Simulation summary

[WC] WC-type HfN: DOS within ~0.2 eV of E_F = 0.754 states/eV per atom, Fermi-surface average of v_F = 3.485 10⁵ m/s, Hill-averaged shear modulus G_H = 145.0 GPa, Hill-averaged Young's modulus = 366.0 GPa, elastic tensor component C11 = 474.9 GPa, elastic tensor component C12 = 158.1 GPa; vs experimental value: HfN (NaCl type, Fm-3m): Young's modulus = 464 GPa; HfN (cubic, Fm-3m): shear modulus = 202 GPa
[DFT-LDA] orthorhombic CoFe₂ [Cmmm, No. 65]: volume = 10.6 A^3/atom
[PW91] Fe4CoNi [Pm] (remark: doubtful: it includes the strain energy of another functional's geometry): E_form = 0.03 eV atom⁻¹
[DFT (PBE)] trigonal OPb₆ [P3̄1c, No. 163], -3% (0001) biaxial strain: DOS within ~0.4 eV of E_F = 0.443 states/eV per atom, average in-plane normal stress (+ tensile, − compressive) = -1.434 GPa
[DFT (PBE)] SnSi3O8 [C2/m]: electron effective mass m* = 0.35 mₑ
[rVV10] rhombohedral AlGaNSb [R3m, No. 160]: cell length a = 3.206 Å, c lattice constant = 26.50 Å, mass density = 4.909 g/cm3, mean distance to the closest neighbouring atom = 2.132 Å
[PET-OMat-S (machine-learned potential)] rhombohedral CdMnSSe [R3m, No. 160] (remark: not the ground state): E_form = -0.45 eV atom⁻¹
[DFT (PBEsol)] GaInSeTe, sheet (remark: doubtful): ionization energy = 4.89 eV
[DFT (PBE)] cubic Sb [Fm3̄m, No. 225]: mass density = 7.402 g/cm3, mean distance to the closest neighbouring atom = 3.380 Å, cell length a = 4.781 Å, average distance from the Sb site to its 12 nearest neighbors = 3.380 Å; vs experimental value: a = 4.61 Å (diffraction); Sb (hexagonal, R-3m): density = 6.684 g/cm³ (298 K)
[DFT (PBEsol)] WMo2 [C2/m], -2% biaxial strain in the (001) plane: longest center-to-vertex distance in the W coordination polyhedron = 2.734 Å, (001) out-of-plane strain = 1.792 %
[PET-OMAD-S (machine-learned potential)] monoclinic C₇GeSi₈ [Pm, No. 6], uniaxial strain ε = +0.75% along [010]: energy difference ΔE with respect to the unstrained lattice = 0.686 meV per atom, uniaxial tensile stress (negative in compression) = 2.525 GPa
[rev-vdW-DF2] hexagonal ClIn₂P [P6̄m2, No. 187], external pressure of 6 GPa: cell length a = 3.762 Å, c lattice constant = 16.62 Å, mass density = 4.827 g/cm3, mean distance to the closest neighbouring atom = 2.606 Å, minimum first-shell distance around In = 2.460 Å, longest center-to-vertex distance in the In coordination polyhedron = 2.752 Å
[DFT (PBEsol)] tetragonal AsBr₆Cs₂Li [P4/mmm, No. 123]: DOS within ~0.2 eV of E_F = 0.216 states/eV per atom
[DFT-LDA] MgHF [F-43m] (remark: doubtful): electron effective mass m* = 0.46 mₑ
[DFT (PBEsol)] tetragonal GeInScSe₄ [I4̄m2, No. 119], uniaxial ε_[001] = -3%, ε_⊥ = 0: DOS within ~0.2 eV of E_F = 0.191 states/eV per atom, energy difference ΔE with respect to the unstrained lattice = 8.687 meV per atom, uniaxial tensile stress (negative in compression) = -4.035 GPa
[GFN1-xTB (tight binding)] hcp Rh [P63/mmc], +0.5% uniaxial strain along [0001]: energy difference ΔE with respect to the unstrained lattice = 0.082 meV per atom, uniaxial tensile stress (negative in compression) = 0.642 GPa